When BiTaNbGe2Sb (space group Imm2) is calculated with DFT-PBEsol, the average volume per atom is 19.3 Å³/atom.
When beta-silicon nitride (space group #176) is calculated with PBEsol+D3(BJ) (remark: doubtful: it includes the strain energy of another functional's geometry), the formation energy is -1.44 eV atom⁻¹. Experiment gives it a formation enthalpy of -828 kJ/mol (powder, 298.15 K, fluorine combustion calorimetry).